{"compound": "LaAuO3", "space_group": "P21/m", "system": "neutral Cu interstitial, 30-atom cell, from the pure elements", "method": "MACE-MPA-0 (machine-learned potential)", "energy of formation [eV]": 1.4}
{"compound": "Na₃LaCl₆ (sodium lanthanum chloride)", "space_group": "R3̄", "system": "(112̄0) surface plane, 10.5 Å film", "method": "optB86b-vdW", "valence band maximum below the vacuum level [eV]": 6.9}
{"compound": "Cu2ZnSnS4", "space_group": "I-42m", "system": "Rh substituting for Zn, 1 in 4", "method": "r2SCAN+D3(BJ)", "remark": "doubtful: the run may have ended in a false, metastable or unconverged electronic or spin state", "ΔE_sub [eV]": 2.2}
{"compound": "CdSe₂Te₂Zn₃", "space_group": "Cm", "method": "MACE-MPA-0 (machine-learned potential)", "G_Hill [GPa]": 20.19, "polycrystalline Young's modulus (Hill) [GPa]": 52.92, "Poisson's ratio from the Hill-averaged bulk and shear moduli": 0.310, "longitudinal sound velocity v_l (polycrystalline) [km s⁻¹]": 3.722, "transverse elastic wave velocity in the polycrystal [km s⁻¹]": 1.952, "elastic Debye temperature θ_D [K]": 213.4}
{"compound": "BiVO₄ (bismuth vanadium oxide)", "space_group": "C2", "method": "HSE06", "cell length a [angstrom]": 7.878, "cell parameter along the b axis [angstrom]": 5.726, "cell length c [angstrom]": 5.323}
{"compound": "As₂BiSbSr₄Zn₂", "space_group": "Cm", "method": "r2SCAN0", "calculated band gap [eV]": 1.5}
{"compound": "Sc4SbTe3", "space_group": "I4/mmm", "system": "(100) surface, 14.5 Å film", "method": "SevenNet-l3i5 (machine-learned potential)", "surface energy σ [J/m²]": 0.3}
{"compound": "Rb3As2", "space_group": "C2/c", "system": "(110) surface, 18.9 Å film", "method": "N12", "remark": "doubtful: it includes the strain energy of another functional's geometry", "surface energy σ [J/m²]": 0.2}
{"compound": "Ba4GeP", "space_group": "Fddd", "system": "Sb substituting for Ge, 1 in 4", "method": "mBEEF", "remark": "doubtful: it includes the strain energy of another functional's geometry", "ΔE_sub [eV]": -1.3}
{"compound": "Hf-Zr-Tl-Ga compound HfZr₂Tl₆Ga₃", "space_group": "Fmmm", "method": "PBEsol", "bulk modulus [GPa]": 85}
{"compound": "HfRuSb", "space_group": "F-43m", "system": "(110) surface, 8.8 Å film", "method": "r2SCAN+SOC", "work function Φ [eV]": 4.0}
{"compound": "Ba-Zn-In compound BaZnIn", "space_group": "C2/m", "system": "neutral Inᵢ, 24-atom cell, from the pure elements", "method": "r2SCAN+SOC", "remark": "doubtful: it includes the strain energy of another functional's geometry", "energy of formation [eV]": -0.1}
{"compound": "BaNb₇O₉ (barium niobium oxide)", "space_group": "P4/mmm", "system": "Ga_Nb (site 3 of 3), 1 in 14", "method": "BEEF-vdW", "remark": "doubtful: it includes the strain energy of another functional's geometry", "ΔE_sub [eV]": 2.1}
{"compound": "cinnabar-type HgTe", "system": "Co_Hg, 1 in 12", "method": "LDA+U", "total spin moment per cell [Bohr magnetons]": 3.001, "max. atomic spin moment m_s [Bohr magnetons]": 2.422}
{"compound": "BaPdCuSb2", "space_group": "P4/nmm", "method": "TM", "calculated band gap [eV]": 0.0}
{"compound": "Sr2Au2Ge3", "space_group": "Cmcm", "method": "PBEsol", "N(E) within ~0.4 eV of E_F [states/eV per atom]": 0.340}
{"compound": "GeMgPb₂Se₄", "space_group": "Pmm2", "method": "HSE06", "average volume per atom [A^3/atom]": 25}
{"compound": "LaY2In6", "space_group": "P6/mmm", "system": "(10-10) surface, 22.1 Å film", "method": "LDA", "remark": "doubtful: it includes the strain energy of another functional's geometry", "surface energy σ [J/m²]": 0.9}
{"compound": "Bi₆S₄Se₂Te₃", "space_group": "Cm", "method": "r²SCAN", "remark": "doubtful: it includes the strain energy of another functional's geometry", "E_mix (ref. Bi₂Se₂Te and Bi₂S₂Te, both R3m) [meV per atom]": 3.703}
{"compound": "Fe-Pd compound FePd₃", "space_group": "I4/mmm", "system": "(100) surface plane, 7.7 Å film", "method": "WC", "net magnetization [Bohr magnetons per atom]": 1.1}
{"compound": "TaMo4S10", "space_group": "Cm", "system": "neutral S vacancy (site 6 of 10), 30-atom cell", "method": "r2SCAN+D3(BJ)", "mean outward displacement of first-shell atoms from the defect site [angstrom]": 0.043, "max. displacement of host atoms [angstrom]": 0.112}
{"compound": "LaTiAlGe₂ (lanthanum titanium aluminum germanide)", "space_group": "I4̄m2", "system": "W_Ti, 1 in 5", "method": "r²SCAN", "cell length a [angstrom]": 4.085, "cell length c [angstrom]": 12.09, "average distance from the dopant site to its 8 nearest neighbors [angstrom]": 2.720, "ΔV/V (per-atom volumes) [%]": -0.745}
{"compound": "Zn2Ge2Sb3P", "space_group": "C2", "method": "PBEsol", "G_Hill [GPa]": 32.50, "polycrystalline Young's modulus (Hill) [GPa]": 82.18, "ω_max(Γ) of the simulation cell [cm⁻¹]": 334.9, "E_mix (ref. ZnGeP₂ and ZnGeSb₂, both I4̄2d) [meV per atom]": 21.84, "Poisson's ratio from the Hill-averaged bulk and shear moduli": 0.264, "longitudinal sound velocity v_l (polycrystalline) [km s⁻¹]": 4.322}
{"compound": "tetragonal GdNbO₄", "method": "PBEsol", "calculated band gap [eV]": 3.5, "expt.": "GdNbO4 (monoclinic fergusonite, C2/c): band gap 4.93 eV (powder, UV-vis diffuse reflectance)"}